Simulation summary

Task: estimate the DSH result for a neutral S vacancy (site 4 of 4) in CdZnSSe (space group Pm) (32-atom cell).
Answer: calculated maximum bandgap in the neighbourhood of the Fermi energy 2.256 eV and calculated energy gap between occupied and unoccupied states 2.256 eV
In experiments on Cd0.5Zn0.5S0.5Se0.5 (wurtzite, P63mc), the band gap is 2.43 eV (film, 300 K, optical transmission).

Task: estimate the HSE06+D3 result for a 2D sheet of Bi2SSeI2 (space group Pm) (3 layers).
Answer: calculated minimum vertical band gap 2.323 eV and reciprocal of the direction-averaged inverse hole effective mass 1.076 mₑ

Task: estimate the r²SCAN result for V4Pd3 (space group P6/mmm).
Answer: D(E) averaged from about 0.4 eV below to about 0.4 eV above EF 1.098 states/eV per atom

Q: What does vdW-DF2 give for chromium(II) bromide (001) (space group P42/mnm) (5.6 Å film)?
A: The total magnetic moment per atom is 1.33 μB per atom.